At the PET-OMAD-S (machine-learned potential) level, A15 Mo3Si (space group Pm-3n) shows an atomic volume of 14.3 Å³ per atom. In the lab, Mo3Si (Pm-3n) shows a volume of 14.64 Å³/atom (diffraction).

According to r2SCAN, Cd₂STe (space group P3m1) has an atomic volume of 30.1 Å³ per atom.

According to PBEsol, Li₄SO₃H₄ (space group Pm) has an atomic volume of 9.4 Å³ per atom.

At the r2SCAN level, ZnMgKBO₃Br₂ (space group R3) shows an atomic volume of 22.8 Å³ per atom.

According to MACE-MPA-0 (machine-learned potential), Ge₂C (space group I4̄m2) has an atomic volume of 15.0 Å³ per atom.

At the r2SCAN+D3(BJ) level, rock salt NbC (space group Fm3̄m) (+1% (110) biaxial strain) shows an atomic volume of 11.3 Å³ per atom. In experiments on unstrained NbC (Fm-3m), the volume is 11.16 Å³/atom (diffraction).

According to LDA, MoZrHfN₃ (space group P6₃mc) has an atomic volume of 10.7 Å³ per atom.

At the r2SCAN level, GaPtGe (space group F4̄3m) shows an atomic volume of 17.7 Å³ per atom.

According to PBEsol, WCoPt (space group Imm2) (+2% uniaxial strain along [010]) has an atomic volume of 13.5 Å³ per atom.

At the r2SCAN level, Al₆GaP₄As₃ (space group R3m) (+2% (112̄0) biaxial strain) shows an atomic volume of 22.1 Å³ per atom.

According to MACE-MPA-0 (machine-learned potential), Ca₄NPTe (space group Cmcm) has an atomic volume of 24.5 Å³ per atom.

At the PET-OMat-S (machine-learned potential) level, MgZn3Ge4As8 (space group P1) shows an atomic volume of 24.1 Å³ per atom.